First-principles data

InAlPAs [R3m], -0.5% isotropic strain within the (0001) plane; PET-MAD-S 1.6 (machine-learned potential); average κ<sub>L</sub> at 300 K 33.50 W m-1 K-1; lattice thermal conductivity perpendicular to the c axis at 300 K 35.38 W m-1 K-1; κ<sub>ph</sub> ∥ c at 300 K 29.75 W m-1 K-1; direction-averaged lattice contribution to the thermal conductivity at 300 K with every element isotopically pure 33.58 W m-1 K-1
β-Ga2O3 [C2/m], +3% biaxial strain in the (010) plane; PET-OMAD-S (machine-learned potential); average κ<sub>L</sub> at 300 K 12.26 W m-1 K-1; direction-averaged lattice contribution to the thermal conductivity at 300 K with every element isotopically pure 12.36 W m-1 K-1; vs measured: unstrained Ga2O3 (β, C2/m): thermal conductivity = 21 W/(m K)
xenotime-type lutetium phosphate, pressure: 8 GPa; PET-MAD-S 1.6+D3(BJ) (machine-learned potential); average κ<sub>L</sub> at 300 K 14.30 W m-1 K-1; lattice thermal conductivity perpendicular to the c axis at 300 K 13.38 W m-1 K-1; κ<sub>ph</sub> ∥ c at 300 K 16.15 W m-1 K-1; direction-averaged lattice contribution to the thermal conductivity at 300 K with every element isotopically pure 14.31 W m-1 K-1; vs measured: LuPO4 (I41/amd) at ambient pressure: thermal conductivity = 11.97 W/(m K) (polycrystal, 98% dense, 293 K, from thermal diffusivity and specific heat)
MgZnO2 [R3m], at 5 GPa; r2SCAN meta-GGA; average κ<sub>L</sub> at 300 K 48.10 W m-1 K-1; lattice thermal conductivity perpendicular to the c axis at 300 K 54.01 W m-1 K-1; κ<sub>ph</sub> ∥ c at 300 K 36.29 W m-1 K-1; direction-averaged lattice contribution to the thermal conductivity at 300 K with every element isotopically pure 53.14 W m-1 K-1
alpha-tin monosulfide; PET-OMat-S (machine-learned potential); average κ<sub>L</sub> at 300 K 1.643 W m-1 K-1; direction-averaged lattice contribution to the thermal conductivity at 300 K with every element isotopically pure 1.667 W m-1 K-1; vs measured: thermal conductivity = 2.42 W/(m K) (single crystal, 300 K, light flash and DSC)
In<sub>2</sub>VAsO<sub>8</sub> [Amm2]; r2SCAN meta-GGA; average κ<sub>L</sub> at 300 K 9.875 W m-1 K-1; direction-averaged lattice contribution to the thermal conductivity at 300 K with every element isotopically pure 9.885 W m-1 K-1
B3 beryllium telluride, shear strain of +1.12% between the [110] and [001] directions; PET-OMAD-S (machine-learned potential); average κ<sub>L</sub> at 300 K 87.69 W m-1 K-1; direction-averaged lattice contribution to the thermal conductivity at 300 K with every element isotopically pure 168.7 W m-1 K-1
AlB<sub>2</sub>As<sub>3</sub> [I-4m2], pressure: 7.5 GPa; PET-OMat-S (machine-learned potential); average κ<sub>L</sub> at 300 K 91.02 W m-1 K-1; lattice thermal conductivity perpendicular to the c axis at 300 K 109.3 W m-1 K-1; κ<sub>ph</sub> ∥ c at 300 K 54.54 W m-1 K-1; direction-averaged lattice contribution to the thermal conductivity at 300 K with every element isotopically pure 92.44 W m-1 K-1
B2NP [Pmn21], at 3 GPa; PET-OMat-S (machine-learned potential); average κ<sub>L</sub> at 300 K 81.91 W m-1 K-1; direction-averaged lattice contribution to the thermal conductivity at 300 K with every element isotopically pure 87.42 W m-1 K-1
wurtzite cadmium selenide [P6<sub>3</sub>mc], +1.6% isotropic strain within the (11-20) plane; PET-OMAD-S (machine-learned potential); average κ<sub>L</sub> at 300 K 8.455 W m-1 K-1; lattice thermal conductivity perpendicular to the c axis at 300 K 7.948 W m-1 K-1; κ<sub>ph</sub> ∥ c at 300 K 9.470 W m-1 K-1; direction-averaged lattice contribution to the thermal conductivity at 300 K with every element isotopically pure 8.665 W m-1 K-1; vs measured: unstrained CdSe (hexagonal, P63mc): thermal conductivity = 0.09 W/(cm K), thermal conductivity = 6.9 W/(m K) (single crystal, along c); unstrained CdSe (hexagonal, point group 6mm, P63mc): thermal conductivity = 6.2 W/(m K) (single crystal, in the basal plane, 293 K)
ferroelectric lithium tantalate; DFT (PBEsol) (remark: doubtful: two programs disagree under PBEsol); average κ<sub>L</sub> at 300 K 5.901 W m-1 K-1; lattice thermal conductivity perpendicular to the c axis at 300 K 5.198 W m-1 K-1; direction-averaged lattice contribution to the thermal conductivity at 300 K with every element isotopically pure 5.912 W m-1 K-1; vs measured: thermal conductivity = 4.2 W/(m K) (single crystal)
SnSi<sub>5</sub> [I-4m2], +1.2% [110] uniaxial strain; PET-OMAD-S (machine-learned potential); average κ<sub>L</sub> at 300 K 29.92 W m-1 K-1; lattice thermal conductivity perpendicular to the c axis at 300 K 35.70 W m-1 K-1; direction-averaged lattice contribution to the thermal conductivity at 300 K with every element isotopically pure 31.90 W m-1 K-1
InAl<sub>2</sub>N<sub>3</sub> [P3m1], +2% [0001] uniaxial strain; PET-OMat-S (machine-learned potential); average κ<sub>L</sub> at 300 K 67.92 W m-1 K-1; lattice thermal conductivity perpendicular to the c axis at 300 K 82.05 W m-1 K-1; κ<sub>ph</sub> ∥ c at 300 K 39.65 W m-1 K-1; direction-averaged lattice contribution to the thermal conductivity at 300 K with every element isotopically pure 68.33 W m-1 K-1
MgZnSSe [Pmm2], pressure: 2 GPa; PET-MAD-S 1.6 (machine-learned potential); average κ<sub>L</sub> at 300 K 18.32 W m-1 K-1; direction-averaged lattice contribution to the thermal conductivity at 300 K with every element isotopically pure 19.56 W m-1 K-1
ordered In<sub>0.25</sub>Ga<sub>0.75</sub>As [P-4m2]; PET-MAD-S 1.6 (machine-learned potential); average κ<sub>L</sub> at 300 K 20.00 W m-1 K-1; lattice thermal conductivity perpendicular to the c axis at 300 K 22.13 W m-1 K-1; κ<sub>ph</sub> ∥ c at 300 K 15.74 W m-1 K-1; direction-averaged lattice contribution to the thermal conductivity at 300 K with every element isotopically pure 20.23 W m-1 K-1
fluorite thoria, pressure: 12 GPa; PET-MAD-S 1.6 (machine-learned potential); average κ<sub>L</sub> at 300 K 21.10 W m-1 K-1; direction-averaged lattice contribution to the thermal conductivity at 300 K with every element isotopically pure 21.11 W m-1 K-1; vs measured: ThO2 (fcc, Fm-3m) at ambient pressure: thermal conductivity = 9.7 W/(m K) (298 K)
β-silicon nitride, +2% [0001] uniaxial strain; PET-OMat-S (machine-learned potential); average κ<sub>L</sub> at 300 K 149.3 W m-1 K-1; lattice thermal conductivity perpendicular to the c axis at 300 K 106.5 W m-1 K-1; κ<sub>ph</sub> ∥ c at 300 K 234.8 W m-1 K-1; direction-averaged lattice contribution to the thermal conductivity at 300 K with every element isotopically pure 155.8 W m-1 K-1; vs measured: unstrained Si3N4 (P63/m): thermal conductivity = 30 W/(m K) (ceramic, hot-pressed with sintering aids), thermal conductivity = 69 W/(m K) (in the basal plane, 300 K); unstrained Si3N4 (β, P63/m): thermal conductivity = 180 W/(m K) (along c, individual grain in sintered ceramic, thermoreflectance microscopy)
Ga<sub>4</sub>NPAs<sub>2</sub> [I-4]; PET-OMAD-S+D3(BJ) (machine-learned potential); average κ<sub>L</sub> at 300 K 25.51 W m-1 K-1; lattice thermal conductivity perpendicular to the c axis at 300 K 26.67 W m-1 K-1; κ<sub>ph</sub> ∥ c at 300 K 23.19 W m-1 K-1; direction-averaged lattice contribution to the thermal conductivity at 300 K with every element isotopically pure 26.09 W m-1 K-1
calcite CaCO3 [R-3c], +2.25% biaxial strain in the (10-10) plane; PET-MAD-S 1.6 (machine-learned potential); average κ<sub>L</sub> at 300 K 3.414 W m-1 K-1; lattice thermal conductivity perpendicular to the c axis at 300 K 3.346 W m-1 K-1; κ<sub>ph</sub> ∥ c at 300 K 3.551 W m-1 K-1; direction-averaged lattice contribution to the thermal conductivity at 300 K with every element isotopically pure 3.437 W m-1 K-1; vs measured: unstrained CaCO3 (calcite, R-3c): thermal conductivity = 4.5 W/(m K) (ceramic, 298 K), thermal conductivity = 4.6 W/(m K) (single crystal, in the basal plane, 273 K), thermal conductivity = 0.0551 W/(cm K) (single crystal, along c, 273.2 K)
spinel Ge<sub>2</sub>SiN<sub>4</sub>, +1% isotropic strain within the (111) plane; PET-OMat-S (machine-learned potential); average κ<sub>L</sub> at 300 K 33.71 W m-1 K-1; lattice thermal conductivity perpendicular to the c axis at 300 K 33.30 W m-1 K-1; κ<sub>ph</sub> ∥ c at 300 K 34.54 W m-1 K-1; direction-averaged lattice contribution to the thermal conductivity at 300 K with every element isotopically pure 35.68 W m-1 K-1
ordered Mg<sub>0.75</sub>Zn<sub>0.25</sub>O [P4/nmm]; r2SCAN meta-GGA; average κ<sub>L</sub> at 300 K 20.30 W m-1 K-1; lattice thermal conductivity perpendicular to the c axis at 300 K 22.04 W m-1 K-1; κ<sub>ph</sub> ∥ c at 300 K 16.82 W m-1 K-1; direction-averaged lattice contribution to the thermal conductivity at 300 K with every element isotopically pure 21.05 W m-1 K-1
Hg<sub>4</sub>SSe<sub>2</sub>Te [P-4m2]; DFT (PBEsol) (remark: doubtful: two programs disagree under PBEsol); average κ<sub>L</sub> at 300 K 0.749 W m-1 K-1; lattice thermal conductivity perpendicular to the c axis at 300 K 0.825 W m-1 K-1; κ<sub>ph</sub> ∥ c at 300 K 0.598 W m-1 K-1
magnesium telluride (MgTe) [Fm-3m], +1.5% isotropic strain within the (111) plane; r2SCAN meta-GGA; average κ<sub>L</sub> at 300 K 3.375 W m-1 K-1; lattice thermal conductivity perpendicular to the c axis at 300 K 3.233 W m-1 K-1; κ<sub>ph</sub> ∥ c at 300 K 3.658 W m-1 K-1; direction-averaged lattice contribution to the thermal conductivity at 300 K with every element isotopically pure 3.416 W m-1 K-1
MgCdZn<sub>2</sub>S<sub>4</sub> [R3m]; r2SCAN meta-GGA (remark: doubtful); average κ<sub>L</sub> at 300 K 8.647 W m-1 K-1; κ<sub>ph</sub> ∥ c at 300 K 4.896 W m-1 K-1; direction-averaged lattice contribution to the thermal conductivity at 300 K with every element isotopically pure 9.011 W m-1 K-1